{"formula": "La2OS2", "sg": "#36", "case": "(010) surface, 22.9 Å slab", "xc": "HISS+SOC", "calculated bandgap energy [eV]": 3.2}
{"formula": "Ca2GeS4", "sg": "#70", "case": "(010) surface, 12.1 Å slab", "xc": "HSE06", "calculated bandgap energy [eV]": 3.3}
{"formula": "Ba2CaSeO6", "sg": "#225", "case": "(110) surface, 8.7 Å slab", "xc": "HSE06", "calculated bandgap energy [eV]": 3.2}
{"formula": "Lu2TlF7 (lutetium thallium fluoride)", "sg": "#65", "case": "(100) surface, 6.9 Å slab", "xc": "HSE06", "calculated bandgap energy [eV]": 6.7}
{"formula": "Mn-Co-Ni compound MnCo4Ni4", "sg": "#139", "xc": "HSE12", "calculated bandgap energy [eV]": 0.0}
{"formula": "Ca-Ni compound Ca2Ni", "sg": "#63", "case": "(001) surface, 6.0 Å slab", "xc": "HISS", "calculated bandgap energy [eV]": 0.0}
{"formula": "Nb-Sn compound Nb8Sn", "sg": "#139", "xc": "r2SCAN", "calculated bandgap energy [eV]": 0.0}
{"formula": "YTaN2O", "sg": "#26", "case": "(110) surface, 12.5 Å slab", "xc": "HSEsol", "calculated bandgap energy [eV]": 3.5, "experiment": "bulk YTaN2O (alloy, Pnma): band gap 2.1 eV (diffuse reflectance)"}